Computed values

With DD-r2SCANH, we obtain for Zn4TeS3 [Pm, #6] (remark: doubtful: the cells may differ in a second way, such as a distortion that only some of them made, so their differences needn't come from the stated change) a calculated smallest valence-to-conduction band gap at the same k-point of 2.504 eV. With GW (G0W0@r2SCAN), we obtain for Ruddlesden-Popper Ba2ZrO4 [I4/mmm, #139] ((001)-plane biaxial strain: -4.5%, cell clamped out of plane) a calculated smallest valence-to-conduction band gap at the same k-point of 4.843 eV. Calculations on the lead silicide Pb3Si5 [I-42m, #121] with HSE12 (remark: doubtful) yield a calculated smallest valence-to-conduction band gap at the same k-point of 0.531 eV. Calculations on KRb3Sr4Bi4 intermetallic [I4mm, #107] ((001)-plane biaxial strain: +3.6%, cell clamped out of plane) with HSE06 hybrid DFT yield a calculated smallest valence-to-conduction band gap at the same k-point of 1.146 eV, a strain energy of 11.32 meV/atom and a half-trace of the in-plane stress tensor (compression negative) of 0.976 GPa. With GW (G0W0@HSE06), we obtain for rock-salt YN [Fm-3m, #225] (uniaxial strain ε = -1.5% along [001]) a calculated smallest valence-to-conduction band gap at the same k-point of 1.558 eV. As measured, unstrained YN (Fm-3m) has a smallest direct gap of 1.45 eV (powder, optical absorption edge). Calculations on Ga4TeSeS2 [Cm] (-1% biaxial strain in the (100) plane) with MS1 yield a calculated smallest valence-to-conduction band gap at the same k-point of 1.560 eV. With optPBE-vdW, we obtain for GaCl2I [C2/m, #12] (under 3 GPa) a calculated smallest valence-to-conduction band gap at the same k-point of 2.656 eV. With HSE06 hybrid DFT, we obtain for BaZnS2O8 [R-3, #148] a calculated smallest valence-to-conduction band gap at the same k-point of 7.585 eV. Calculations on PbGe2S2Se [Cmc21, #36] with HSE06 hybrid DFT yield a calculated smallest valence-to-conduction band gap at the same k-point of 1.720 eV. Calculations on MgCN2 [R-3m, #166] (+1.5% [11-20]/[1-100] shear strain) with PBE0 yield a calculated smallest valence-to-conduction band gap at the same k-point of 6.592 eV, a strain energy of 0.404 meV/atom and a σ_shear of 0.791 GPa. With HSE12s, we obtain for CdZn4S3Te2 [R3m, #160] (under 2 GPa) a calculated smallest valence-to-conduction band gap at the same k-point of 1.373 eV. Calculations on Mg2Cd3Se3Te2 [R3m, #160] with B1WC yield a calculated smallest valence-to-conduction band gap at the same k-point of 1.208 eV. Calculations on BeHgZnTe3 [Imm2] with revPBE0 yield a calculated smallest valence-to-conduction band gap at the same k-point of 2.260 eV. Calculations on the calcium telluride CaTe3 [Aea2, #41] with ωB97X (remark: doubtful) yield a calculated smallest valence-to-conduction band gap at the same k-point of 4.619 eV. Calculations on Sn3TeSe5 [R3] (-0.75% biaxial strain in the (0001) plane) with HSE06 hybrid DFT yield a calculated smallest valence-to-conduction band gap at the same k-point of 1.188 eV. Calculations on the cesium rubidium palladium telluride Cs3RbPd2Te4 [C2, #5] (under 2 GPa) with revPBE0 yield a calculated smallest valence-to-conduction band gap at the same k-point of 2.203 eV. Calculations on CsYSeTe [R3m] with HSE06 hybrid DFT yield a calculated smallest valence-to-conduction band gap at the same k-point of 2.586 eV. With TM, we obtain for Sn4S6SeTe [R3m] a calculated smallest valence-to-conduction band gap at the same k-point of 0.461 eV. With r2SCAN+D3(BJ)+SOC, we obtain for the barium mercury selenide BaHgSe2 [Amm2, #38] a calculated smallest valence-to-conduction band gap at the same k-point of 1.638 eV. Experiment gives BaHgSe2 (Pmc21) a band gap of 1.56 eV (optical diffuse reflectance spectroscopy). With HSE06+D3(BJ), we obtain for BiSeI [C2/m, #12] (cell parameters taken from BiSI) a calculated smallest valence-to-conduction band gap at the same k-point of 1.885 eV. In the lab, BiSeI (Pnma) shows a smallest direct gap of 1.39 eV (film, room-temperature photoluminescence peak). Calculations on the strontium gold arsenide Sr2AuAs [R3m, #160] with GW (G0W0@r2SCAN) yield a calculated smallest valence-to-conduction band gap at the same k-point of 0.972 eV. Calculations on the hafnium zirconium oxide HfZrO4 [I-4m2, #119] (biaxially strained by -1.5% in the (001) plane) with GLLB-SC yield a calculated smallest valence-to-conduction band gap at the same k-point of 7.613 eV. With HSEsol, we obtain for the indium aluminum antimonide InAl4Sb5 [I-4, #82] a calculated smallest valence-to-conduction band gap at the same k-point of 1.764 eV. With optB86b-vdW, we obtain for the potassium indium oxide KInO2 [R3m, #160] a calculated smallest valence-to-conduction band gap at the same k-point of 2.285 eV.